Calculated properties

Within r²SCAN+rVV10, MgAlSbSe (space group Pmn21) is found to have a calculated band gap of 1.6 eV.
Within hybrid DFT (HSE06), indium(I) bromide (InBr) (space group P-3m1) is found to have a calculated band gap of 0.7 eV. In experiments on InBr (Cmcm), the band gap is 2.13 eV (an indirect exciton gap, at 2 K, by wavelength-modulated absorption, on a single crystal).